Computed values

In the lab, Cs2TeI6 (Fm-3m) shows a band gap of 1.5 eV (indirect). When cubic cesium hexaiodotellurate(IV) (space group Fm-3m) is calculated with r2SCANh, the computed energy gap is 2.00 eV.
Measurements on AlHfNi2 (Fm-3m) find a = 6.08 Å. When Heusler AlHfNi2 (space group Fm-3m) is calculated with vdW-DF2, the unit-cell parameter a is 6.202 angstrom.
In experiments on La2O2S (P-3m1), the formation enthalpy is -1724 kJ/mol (powder, average of compiled experimental values). We ran r²SCAN on hexagonal lanthanum oxysulphide (space group P-3m1) and found that its E_form is -3.44 eV per atom.
Experimentally, Sb (R-3m) has a longitudinal speed of sound of 3140 m/s, or 3.14 km/s (rhombohedral, 293 K), a transverse speed of sound of 1.8 km/s (α-As type) and a Debye temperature of 207 K (calorimetric, low-temperature limit where available). We ran PBE+D3 on rhombohedral elemental antimony (space group R-3m) and found that its compressional wave velocity vp is 3.61 km/s, its transverse sound speed cT is 2.18 km/s and its Debye temperature θD is 219 K.